HSE06 gives MnTi4Hf (#12) a volume per atom of 17 Å^3/atom.

SevenNet-0 (machine-learned potential) predicts that CrMnCoSi (F-43m) (remark: without LO-TO splitting) has a maximum zone-center phonon frequency (no LO-TO splitting) of 300 cm⁻¹.

r²SCAN predicts that full-Heusler Co2MnGe (-3% biaxial strain in the (001) plane) has a computed bandgap of 0.0 eV. In the lab, unstrained Co2MnGe (L21 Heusler, Fm-3m) shows a band gap of 0 eV (metallic, no gap).

PET-OMAD-S (machine-learned potential) gives Al2Ga2P2BiSb (#25) a formation energy from the elements of -0.2 eV per atom.

rVV10 gives TiZrSe4 (P-3m1) an electronic DOS in a window of about ±0.2 eV centered on the Fermi energy of 0.233 states/eV per atom.

HSE06 gives Hg4SnS2Te3 (#8) a computed bandgap of 0.0 eV.

HISS+SOC gives SnNb2 (#65) an electronic DOS in a window of about ±0.2 eV centered on the Fermi energy of 0.347 states/eV per atom, an isotropic shear modulus μ (Hill approximation) of 66.86 GPa, a polycrystalline Young's modulus (Hill) of 177.8 GPa, a Poisson's ratio (Voigt–Reuss–Hill average) of 0.330, an aggregate compressional wave velocity VP of 5.402 km/s and a transverse acoustic velocity vT in polycrystalline form of 2.724 km/s.

r²SCAN gives ferroelectric LiNbO3 (R3c) (+2% biaxial strain in the (0001) plane) a volume per atom of 11 Å^3/atom. In the lab, unstrained LiNbO3 (R3c) shows a volume of 10.62 Å³/atom (293 K, diffraction).

MVS gives PtTi2HfS8 (#12) a hole conductivity effective mass (directional harmonic mean) of 0.497 m0.

HSE06 gives TiAg4Te4 (#121) (-4.5% biaxial strain in the (110) plane) a volume per atom of 28 Å^3/atom.

HSE06 predicts that AlLaO3 (#74) has a volume per atom of 11 Å^3/atom. When AlLaO3 (Pm-3m) is measured, the volume is 11.08 Å³/atom (diffraction).

r²SCAN predicts that InNb3 (#223) (at 3 GPa) has a volume per atom of 18 Å^3/atom. Experiment gives InNb3 (Pm-3n) at ambient pressure a volume of 18.64 Å³/atom (diffraction).

AM05 gives Zn2Pt2Ba (#139) a computed bandgap of 0.0 eV.

r²SCAN gives BaRh2O6 (P-31m) a volume per atom of 15 Å^3/atom.

HSE06 gives Ga5Al2As4Sb3 (R3m) (-0.5% biaxial strain in the (10-10) plane) a computed minimum direct band gap of 0.293 eV, a strain-induced change in total energy of 0.580 meV/atom and an average in-plane stress (tensile positive) of -0.719 GPa.

r²SCAN gives TiCd (#187) (on the lattice of MgTi) an electronic DOS in a window of about ±0.2 eV centered on the Fermi energy of 0.695 states/eV per atom, a Drude plasma energy ħω_p averaged over directions of 3.475 eV, a Drude plasma frequency for light polarized in the basal plane of 4.221 eV, a ⟨ρλ⟩ (orientational average) of 19.70 10⁻¹⁶ Ω m² and a bulk resistivity × MFP, basal plane of 13.51 10⁻¹⁶ Ω m².